[WC] alpha-cristobalite silica (space group P41212): volume = 13 Å³ per atom [observed: volume = 14.36 Å³/atom (301 K, diffraction)]
[MEAM (force field)] CoFe2Mn (space group Pmmm), -0.75% uniaxial deformation along [100]: volume = 12 Å³ per atom
[PET-MAD-S 1.6 (machine-learned potential)] Sc2CS (space group R3m): formation energy = -1.1 eV per atom
[revPBE] MnSi2 (space group I4/mmm) (remark: doubtful: it includes the strain energy of another functional's geometry): energy relative to the I4/mcm structure = -80.79 meV/atom